First-principles data

r2SCAN+SOC run on hexagonal C2SbSiTi4 (11-20) surface in P-6m2, #187, film 4.7 angstroms in thickness finished: calculated energy band gap = 0.00 eV
GW (G0W0@PBE) run on tetragonal CaBe2N2 (calcium beryllium nitride) in I4/mcm, #140 finished: calculated energy band gap = 3.68 eV
HSE06 run on cubic Fr2ScAgCl6 (francium scandium silver chloride) in Fm-3m, #225, (110) surface, film 11.0 angstroms in thickness finished: calculated energy band gap = 4.56 eV
HSE06 run on SrYAgSTe2 in Cmcm, (010) surface, 14.3 Å film finished: calculated energy band gap = 1.68 eV
HSE06+D3(BJ) run on HfPt2Se3Te3 in Cm, sheet, 2 layers finished: calculated energy band gap = 0.56 eV
HSEsol run on hexagonal magnesium cyanamide (11-20) surface in P6_3/mmc, #194, film 6.5 angstroms in thickness finished: calculated energy band gap = 4.61 eV
HSE06 run on tetragonal RhPd5 intermetallic in P4/mmm, #123, (110) surface, film 7.7 angstroms in thickness finished: calculated energy band gap = 0.00 eV
r²SCAN run on PtNi2, (001) film, about 11 Å thick finished: calculated energy band gap = 0.00 eV
HSE06 run on CuInSn2 in P4/mmm, (110) surface, 4.5 Å film finished: calculated energy band gap = 0.00 eV
LDA run on Co2AlGe2 in P-3m1, (0001) surface, 14.1 Å film finished: calculated energy band gap = 0.00 eV
HISS run on BaPdTe (barium palladium telluride), thin (110)-oriented layer, ~11 Å thick, indexed on the ordered crystal's axes, outermost Ba replaced by Sr finished: calculated energy band gap = 1.29 eV
LDA run on trigonal Al3As2InN2 in P3m1, #156 finished: calculated energy band gap = 0.00 eV
vdW-DF-C09 run on Y3CBi in P4/mbm finished: calculated energy band gap = 0.00 eV
LDA run on NbMoS4 in Pmmn finished: calculated energy band gap = 0.00 eV
HISS run on BaYPd2Ga2 in P-3m1, (11-20) surface, 9.0 Å film finished: calculated energy band gap = 0.00 eV
PBEsol run on cubic BeZn3S4 (beryllium zinc sulfide) in P-43m, #215 finished: calculated energy band gap = 2.77 eV
PBEsol+DMFT run on tetragonal MnNi2 intermetallic in I4_1/amd, #141 finished: calculated energy band gap = 0.00 eV
HSE06 run on rhombohedral Pt2NiAg intermetallic in R-3m, #166, (11-20) surface, film 6.8 angstroms in thickness finished: calculated energy band gap = 0.00 eV
PBEsol run on tetragonal PtAg intermetallic in P4/nmm, #129 finished: calculated energy band gap = 0.00 eV
HSE06 run on monoclinic InMnF3 (indium manganese fluoride) in C2/m, #12 (remark: not the ground state; doubtful: two programs disagree under PBEsol) finished: calculated energy band gap = 3.21 eV
HISS run on rhombohedral CsScS2 (cesium scandium sulfide) in R3m, #160 finished: calculated energy band gap = 3.22 eV
r²SCAN run on monoclinic NiCu3Al intermetallic in Cm, #8 finished: calculated energy band gap = 0.00 eV
HSE06 run on Y5GeTe4, (001) film, about 9 Å thick, with Sc for the outermost Y finished: calculated energy band gap = 0.00 eV
r²SCAN run on rhombohedral La2YLuO6 (lanthanum yttrium lutetium oxide) in R3, #146 finished: calculated energy band gap = 4.44 eV
r²SCAN run on tetragonal BaCuCrAs2 (barium copper chromium arsenide) in I-4m2, #119 finished: calculated energy band gap = 0.00 eV
evGW@r2SCAN run on SnSi3Ge4C8 in Fmm2 finished: calculated energy band gap = 2.33 eV
B1WC run on orthorhombic CaMgN12 (calcium magnesium nitride) in F222, #22 finished: calculated energy band gap = 4.33 eV
PBEsol run on monoclinic VRh intermetallic in P2/m, #10, (001) surface, film 6.5 angstroms in thickness finished: calculated energy band gap = 0.00 eV
HSE06 run on tetragonal Y5AuSe4 (yttrium gold selenide) in I4/m, #87, (100) surface, film 13.6 angstroms in thickness finished: calculated energy band gap = 0.00 eV
SOGGA run on tetragonal Cs3PtO4 (cesium platinum oxide) in I4/mmm, #139, (100) surface, film 6.7 angstroms in thickness finished: calculated energy band gap = 0.00 eV
HSE06 run on Y5Cu4Al in P4/mmm, (110) surface, 9.7 Å film finished: calculated energy band gap = 0.00 eV
LDA run on hexagonal manganese(II) bromide in P6_3mc, #186, isolated sheet, 3 ML finished: calculated energy band gap = 1.06 eV; vs measured: MnBr2 (P-3m1): band gap = 4.4 eV (film, 1 layer, 1.7 K, scanning tunnelling spectroscopy)